vdW-DF3-opt2 predicts that PtS6Cl2 (No. 14) has a volume of 26 Å³ per atom.

r²SCAN+rVV10 gives Ca3CdS4 (No. 221) a volume of 22 Å³ per atom.

r2SCAN meta-GGA predicts that ScO (No. 225) (non-spin-polarized) has a volume of 11 Å³ per atom.

r2SCAN meta-GGA gives Ca2Sb2O7 (No. 227) a volume of 13 Å³ per atom. In the lab, it shows a volume of 12.27 Å³/atom (diffraction).

r2SCAN meta-GGA predicts that Pt2NiGa (P4/mmm) (no spin) has a volume of 14 Å³ per atom.

r²SCAN+rVV10 predicts that α-HfNBr has a volume of 21 Å³ per atom. In the lab, it shows a volume of 21.12 Å³/atom (diffraction).

r²SCAN+rVV10 gives BaLaYMgPo5 (No. 36) a volume of 36 Å³ per atom.

r2SCAN meta-GGA predicts that Ca2Ni6In (No. 141) has a volume of 14 Å³ per atom.

r2SCAN meta-GGA gives Ir3S8 (No. 148) a volume of 17 Å³ per atom.

r²SCAN+D4 predicts that WOS2 (No. 31) has a volume of 17 Å³ per atom.

r2SCAN meta-GGA predicts that SrPt2Sb2 (No. 129) has a volume of 23 Å³ per atom.

r²SCAN+rVV10 gives RhO2H (No. 166) a volume of 9 Å³ per atom.

r2SCAN meta-GGA gives Co4Zn3Ge3 (No. 164) a volume of 13 Å³ per atom.

r2SCAN meta-GGA predicts that Rb2Pb(SeO3)2 (No. 166) has a volume of 19 Å³ per atom.

r2SCAN meta-GGA predicts that AcInGe (No. 156) has a volume of 30 Å³ per atom.

r2SCAN meta-GGA predicts that KLaPtO4 (No. 113) has a volume of 15 Å³ per atom.